Simulation summary

Compound; Symmetry; Case; Method; Result; experiment
TiMgO3; P-1, No. 2; -; DD-RSH-CAM; "computed largest gap near E_F 7.619 eV; computed electronic gap between occupied and empty levels 7.619 eV"; TiMgO3 (geikielite, R-3): band gap = 3.7 eV
CuBC4N4; P-43m; P substituting for N, 1 in 16; r²SCAN0; "computed largest gap near E_F 4.969 eV; computed electronic gap between occupied and empty levels 4.969 eV"; -
wurtzite MgTe; -; cobalt substitutional on magnesium (Co_Mg), 1 of 24 replaced; HSE06; "computed largest gap near E_F 2.878 eV; computed electronic gap between occupied and empty levels 2.878 eV; net magnetic moment of the simulation cell (spin only) 3 Bohr magnetons; maximum spin magnetic moment on a single atom 2.638 Bohr magnetons"; undoped MgTe (β, wurtzite, P63mc): band gap = 3.49 eV (direct)
Fe2Cs6O5; Cm, No. 8; -; HISS; "computed largest gap near E_F 3.362 eV; computed electronic gap between occupied and empty levels 3.362 eV; maximum spin magnetic moment on a single atom 3.390 Bohr magnetons"; -
Ga7P2As5; I-4m2; -; HSE06; "computed largest gap near E_F 1.720 eV; computed electronic gap between occupied and empty levels 1.720 eV"; -
delafossite AgInO2; R-3m; Cd substituting for In, 1 in 7; r²SCAN+D4; "computed largest gap near E_F 0.813 eV; computed electronic gap between occupied and empty levels 0.000 eV"; undoped AgInO2 (3-layer polytype, R-3m): band gap = 2.1 eV (powder, diffuse reflectance)
PbCsBr3; Cmcm, No. 63; selenium substitutional on bromine (Se_Br) (4-fold site), 1 of 18 replaced; PBEsol+D3; "computed largest gap near E_F 2.090 eV; computed electronic gap between occupied and empty levels 0.000 eV"; -
TiSi3O8; P3, No. 143; neutral missing oxygen atom (v_O) (site 1 of 4), 36-atom supercell; r2SCAN; "computed largest gap near E_F 4.277 eV; computed electronic gap between occupied and empty levels 4.277 eV"; -